GeS, sheet, +1.2% biaxial strain in its plane | r²SCAN | mean distance to the nearest neighbour: 2.409 Å | height between the outermost atoms: 2.598 Å | shortest distance from S to its first shell of neighbours: 2.409 Å | longest distance from S to its first shell of neighbours: 2.418 Å
MgTlH3 (Pm-3m) | GGA-PBE | lattice constant a: 4.039 Å | density: 5.840 g/cm³ | mean distance to the nearest neighbour: 2.187 Å | shortest distance from Tl to its first shell of neighbours: 2.856 Å | longest distance from Tl to its first shell of neighbours: 2.856 Å
Au₂Te₂S, free-standing 2D crystal | GGA-PBE | mean distance to the nearest neighbour: 2.730 Å | height between the outermost atoms: 6.367 Å | lattice constant a: 3.846 Å | mean distance from the Au site to its 6 nearest neighbours: 2.732 Å
Ga₄PN₃ (No. 215) | SCAN | volume: 13.4 Å³/atom
TaWS4, sheet | GGA-PBE | energy of formation: -0.99 eV/atom
CaZn₂P₂ (No. 164), -1% [0001] uniaxial strain | PBEsol+D3(BJ) | volume: 17.7 Å³/atom; vs experiment: unstrained CaZn2P2 (P-3m1): volume = 19.31 Å³/atom (diffraction)
VTaC₂ (No. 174), (112̄0)-plane biaxial strain: +1.2% | r²SCAN (remark: doubtful: the average over energy may be far from the value at the Fermi level itself, and can even change the other way) | density of states within about 0.4 eV of the Fermi level: 0.427 states/eV per atom
berlinite (AlPO₄), -1.5% [112̄0] uniaxial strain | PBE0@PBE | theoretical smallest direct gap: 8.504 eV
Ru₉Rh (No. 187), (0001)-plane biaxial strain: -1.2% | PET-OMat-S (machine-learned potential) | volume: 13.6 Å³/atom
ordered Ta₀.₅Nb₀.₅N (No. 187), -2% [0001] uniaxial strain | optB88-vdW (remark: doubtful) | density of states within about 0.2 eV of the Fermi level: 0.080 states/eV per atom
KTaO₃ (No. 148) | GGA-PBEsol | density: 5.879 g/cm³ | mean distance to the nearest neighbour: 2.079 Å | lattice constant a: 5.438 Å | lattice constant c: 17.73 Å | mean distance from the K site to its 6 nearest neighbours: 2.716 Å; vs experiment: KTaO3 (perovskite type, Pm-3m): density = 7.013 g/cm³ (X-ray cell volume)
Ca₂PBr (No. 187) | GGA-PBEsol (remark: doubtful) | hole mass (harmonic mean over directions): 0.877 m_e